Calculated properties

ZnMgGe2O6 in R3, +2% equibiaxial strain in (0001) by GGA-PBEsol => volume 10.1 Å^3/atom
Ni3Sn2Sb2 in C2/m, +3% uniaxial strain along [001] by MACE-MPA-0 (machine-learned potential) => strain-induced change in total energy 4.021 meV atom⁻¹, stress along the uniaxial loading direction (positive for tension) 2.225 GPa
wurtzite lithium chloride, ε_[0001] = -0.8%, uniaxial by GGA-PBEsol => calculated bandgap energy 5.73 eV [measured: unstrained LiCl (Fm-3m): band gap = 9.5 eV (approximate, exciton absorption not clearly separated, optical absorption)]
In2Cu2O5 in P6_3/mmc by RPBE => total magnetic moment per atom 0.22 μB per atom
Zr2AsN2 in I4/mmm, at 2 GPa by GGA-PBEsol => volume 15.6 Å^3/atom
SnGeSi2O8 in C2 by MACE-MPA-0 (machine-learned potential) => volume 16.8 Å^3/atom
rock-salt VN in Fm-3m by CHGNet 0.3.0 (machine-learned potential) => volume 8.8 Å^3/atom [measured: volume = 8.82 Å³/atom (293 K, diffraction)]
ScGe2SbTe5 in P3m1, +0.75% biaxial strain in the (0001) plane by rev-vdW-DF2 => lattice strain Δd/d_0 of the (0001) planes -0.597 %
Pt3Ti3GeSi2 in P-6 by MACE-MPA-0 (machine-learned potential) => lowest zone-centre optic mode frequency (negative when imaginary) 60.40 1/cm
silver nitrate (AgNO3) in R3c, ε_[0001] = +1%, uniaxial by MACE-MPA-0+D3(BJ) (machine-learned potential) (remark: doubtful: it relaxed to a cell whose proportions differ from the given one's by over 8%) => strain-induced change in total energy 0.118 meV atom⁻¹, stress along the uniaxial loading direction (positive for tension) 0.296 GPa
Sc5Al3N8 in P2/m, Pm order with 54% unlike pairs by GGA-PBE => electron effective mass m* 0.23 m_0
Mo4WZrN6 in P3m1, under an applied pressure of 8 GPa by GGA-PBE => calculated bandgap energy 0.00 eV